According to HSE06@PBE, Cd3SeTe2 (space group I-4m2, tetragonal) has a calculated E_g (direct) of 1.295 eV.

At the EAM (force field) level, AlAgCu (space group Imma, orthorhombic) shows a lowest zone-centre optic mode frequency (negative when imaginary) of -79.99 1/cm.

At the PBE level, half-Heusler HfPtGe (remark: doubtful) shows a CBM effective mass of 0.27 m_0.

According to PET-MAD-S 1.6 (machine-learned potential), HfTa2Nb2C5 (space group R-3m, rhombohedral) has a second-order elastic constant C44 of 203.5 GPa.

At the PBE0@PBE level, a free-standing 2D crystal of Sn2PtSSe5 (in-plane ε_xx = ε_yy = +4.5%) (remark: doubtful) shows an electron affinity of 4.45 eV.

At the optB86b-vdW level, Ge2SiC (space group P-4m2, tetragonal) (biaxial ε_∥ = +2%, (100) plane) shows a calculated energy gap of 0.00 eV.

According to RPBE, HfW3Mo2N6 (space group P-3m1, trigonal) (at 16 GPa) has a near-Fermi-level density of states (DOS, window half-width ≈ 0.4 eV) of 0.390 states/eV per atom.

At the MACE-MPA-0 (machine-learned potential) level, ordered YIn0.5Ga0.5O3 (space group P-6m2, hexagonal) shows a lowest zone-centre optic mode frequency (negative when imaginary) of 42.32 1/cm.

At the PBEsol level, CuGaF4 (space group Cmmm, orthorhombic) (at 1 GPa) shows a cell length a of 6.723 Å, a lattice constant b of 7.194 Å, a unit-cell parameter c of 3.046 Å, a crystal density of 4.718 g/cm3, an average distance from each atom to its closest neighbor of 1.967 Å and an average Ga-site bond length (6 nearest neighbors) of 1.960 Å.

At the PBE level, ErSmFe17 (space group R3m, rhombohedral) shows a cell length a of 8.452 Å and a unit-cell parameter c of 12.43 Å.

At the r2SCAN level, ordered In0.5GaAl0.5O3 (space group R3, rhombohedral) (ε_[1-100] = +0.5%, uniaxial) (remark: doubtful) shows a hole effective mass m_h* harmonically averaged over directions of 2.716 m_0.

At the WC level, a free-standing 2D crystal of GaTe shows a hole effective mass m_h* harmonically averaged over directions of 1.728 m_0.

According to HSE06@PBE, YNbO4 (space group Cmmm, orthorhombic) has a calculated energy gap of 4.31 eV. In the lab, YNbO4 (monoclinic fergusonite, C2/c) shows a band gap of 4.55 eV (powder, UV-vis diffuse reflectance).

At the PBE level, MnFeNi (space group Cm) (+0.75% uniaxial strain along [010]) shows a near-Fermi-level density of states (DOS, window half-width ≈ 0.4 eV) of 1.351 states/eV per atom, a largest local spin magnetic moment μ_spin of 1.951 Bohr magnetons, a total energy per atom referenced to zero strain of 0.593 meV/atom and a longitudinal stress in uniaxial tension (+) or compression (−) of 2.335 GPa.

According to PBEsol, α-CuAlCl4 (applied [001]–[110] shear of +4.5%) has an average distance from each atom to its closest neighbor of 2.180 Å, a minimum first-shell coordination distance d_min of Cl of 2.155 Å and a longest Cl–neighbour distance in the first coordination sphere of 2.299 Å.

At the PBE+D2 level, PdTeSe (space group P3m1, trigonal) (remark: doubtful) shows an average Fermi velocity of 5.885 10⁵ m/s.

According to rev-vdW-DF2, ordered Sn0.25Ge0.75Se (space group Pm, monoclinic) has a volume per atom of 24.5 A^3/atom.

At the PBE level, a free-standing 2D crystal of WSSe (in-plane ε_xx = ε_yy = +1%) shows a lowest zone-centre optic mode frequency (negative when imaginary) of 185.2 1/cm.

According to LDA, ordered MoS0.25Se0.25Te1.5 (space group P3m1, trigonal) (+1.6% (0001) biaxial strain, out-of-plane dimension fixed) has a total energy per atom referenced to zero strain of 5.906 meV/atom and a mean in-plane stress (negative in compression) of 2.852 GPa.

At the LDA level, K2Te (space group Fm-3m) shows a cell length a of 7.940 Å, a crystal density of 2.731 g/cm3 and an average distance from each atom to its closest neighbor of 3.438 Å. In the lab, it shows a = 8.15 Å (fluorite, X-ray diffraction) and a density of 2.51 g/cm³ (fluorite, X-ray).

At the PBEsol level, Hf4Zr2CN5 (space group Cm, monoclinic) shows a near-Fermi-level density of states (DOS, window half-width ≈ 0.4 eV) of 0.273 states/eV per atom.

At the optB88-vdW level, La2CdSiO6 (space group P4/mmm, tetragonal) (remark: doubtful: it includes the strain energy of another functional's geometry) shows an enthalpy of formation of -2.84 eV/atom.

At the PBE+D3(BJ) level, ordered Mo0.5W0.5Se1.75Te0.25 (space group P3m1, trigonal) shows a hole effective mass m_h* harmonically averaged over directions of 1.234 m_0.

At the PET-OMAD-S (machine-learned potential) level, ordered SnSe0.2Te0.8 (space group C2/m, monoclinic) shows a volume per atom of 30.0 A^3/atom.